DFT results

Calculations on a neutral Va(O) center (site 1 of 4) in UPb2TeO8 [P21/c, No. 14] (simulation box of 24 atoms) with DSH yield a calculated widest band gap in the vicinity of the Fermi level of 3.755 eV and a calculated energy gap between occupied and unoccupied states of 3.755 eV.

Calculations on a (110) slab of ordered Mg0.5Cd0.5Te [Pmc21, No. 26] (15.8 Å thick film) with DFT-PBEsol yield an ionization potential of 5.58 eV.

With DFT-PBEsol, we obtain for K3NaCu4S4 [C2/m] a cell volume per atom of 20.3 Å^3/atom.

With r2SCAN+rVV10, we obtain for a (11-20) slab of Sr-Au-Ag-Al compound SrAu2AgAl2 [P-3m1, No. 164] (8.8 Å thick film) a WF of 4.03 eV.

With DFT-PBEsol, we obtain for a neutral Zn vacancy in TaPd9Zn2 [P4/mmm] (48-atom cell) an electronic density of states near the Fermi level (within about 0.4 eV) of 0.763 states/eV per atom.

Calculations on Sr2Ag2ZrSe2S3 [C2/m] with SevenNet-0+D3(BJ) (machine-learned potential) yield an enthalpy of formation of -1.38 eV per atom.

Calculations on magnesium nickel oxide (Mg3NiO4) [Cmmm, No. 65] with DFT (LDA) yield a magnetic moment per atom of 0.25 μ_B/atom.

Calculations on an In(Hg) center in cesium mercury fluoride (Cs2HgF5) [P4/mmm, No. 123] (sublattice concentration 1/4) with DFT (r2SCAN) yield an a-axis lattice constant of 6.461 angstrom, a unit-cell edge length c of 4.504 angstrom, a ⟨d⟩ from the doped site to its 6 NNs of 2.078 angstrom and a volumetric strain based on volume per atom of 0.649 %.

With PET-OMat-S (machine-learned potential), we obtain for a neutral Va(Te) center in ordered PbSnSe1.5Te0.5 [Pmmm, No. 47] (relative to the pure elements, supercell of 32 atoms) a defect formation energy of 1.80 eV.

Calculations on a neutral Sn-on-Pt antisite (next to 3 Pt and 3 Sn) in Ba2Pt4InSn [P-3m1] (32-atom cell, from the pure elements) with DFT (r2SCAN) (remark: doubtful) yield a defect formation energy of 0.73 eV.

Calculations on the Au-Ag-Zn compound Au2AgZn [R-3m, No. 166] with hybrid DFT (HSE06) yield an electronic density of states near the Fermi level (within about 0.2 eV) of 0.252 states/eV per atom and an average electron speed at the Fermi level of 11.91 10⁵ m/s.

Calculations on tungsten oxide (WO3) [P63/mcm, No. 193] with hybrid DFT (HSE06) (remark: doubtful: it includes the strain energy of another functional's geometry) yield an enthalpy of formation of -2.11 eV per atom. Measurements on WO3 (P21/c) find a formation enthalpy of -201.45 kcal/mol (298 K, yellow form).

With DFT (r2SCAN), we obtain for a neutral Va(Cd) center in Cd4OF6 [P42/nmc, No. 137] (simulation box of 44 atoms) a total spin magnetic moment of the cell of 2 μ_B and a maximum local spin moment of 0.902 μ_B.

With SG4, we obtain for the (110) surface of MgRuIrSn [F-43m] (6.7 Å film) (remark: doubtful: it includes the strain energy of another functional's geometry) a surface energy of 1.97 J/m².

With r2SCAN+D3(BJ), we obtain for HfSn3S4Se4 [Cm, No. 8] a hole effective mass m_h* harmonically averaged over directions of 0.584 m₀.

With SCAN+rVV10, we obtain for ordered Ba2.5Sr0.5S2O [C2/m, No. 12] (remark: doubtful: it includes the strain energy of another functional's geometry) an enthalpy of mixing ΔH_mix from the C2/m end members Ba5SrO6 and Ba5SrS6 of 99.62 meV/atom.

With PBEsol+SOC, we obtain for UBi2 [P4/nmm] (remark: not the ground state) an electronic density of states near the Fermi level (within about 0.4 eV) of 1.779 states/eV per atom, a maximum local spin moment of 1.551 μ_B and a maximum absolute m_orb over all atomic sites of 2.912 μ_B. Measurements on it find an ordered moment of 2.1 μB (for U).

Calculations on B substituting for Ge in Sr2GeO4 [P21/c] (1 in 4) with LC-ωPBE yield a calculated energy gap between occupied and unoccupied states of 8.304 eV, a total spin magnetic moment of the cell of 1 μ_B and a maximum local spin moment of 0.613 μ_B.

With PBEsol+DMFT, we obtain for magnesium ruthenium oxide (MgRuO4) [I41/a, No. 88] a maximum long-time d-shell magnetic moment in the paramagnetic phase of 1.180 μ_B and a largest instantaneous d-shell magnetic moment of 1.923 μ_B.

Calculations on a neutral Va(Pd) center (5-fold site) in La-Pd-In-Sn compound La2Pd3InSn4 [P-4m2, No. 115] (relative to the pure elements, supercell of 30 atoms) with hybrid DFT (HSE06) (remark: doubtful: it includes the strain energy of another functional's geometry) yield a defect formation energy of 1.79 eV.

Calculations on a C(P) center in Ca5SbP2 [Fmmm, No. 69] (sublattice concentration 1/8) with r2SCAN+SOC (remark: doubtful: it includes the strain energy of another functional's geometry) yield a substitutional energy of 4.25 eV.

Calculations on Zr3Sn [Cmcm] with r2SCAN+SOC yield an electronic density of states near the Fermi level (within about 0.2 eV) of 0.808 states/eV per atom.

With hybrid DFT (HSE06), we obtain for the (110) surface of Ta4NbIr5 [P4/mmm] (8.1 Å film) (remark: doubtful: it includes the strain energy of another functional's geometry) a surface energy of 3.24 J/m².

With DFT-PBEsol, we obtain for cadmium mercury magnesium oxide (CdHg3Mg2O6) [P1, No. 1] an enthalpy of formation of -1.19 eV per atom.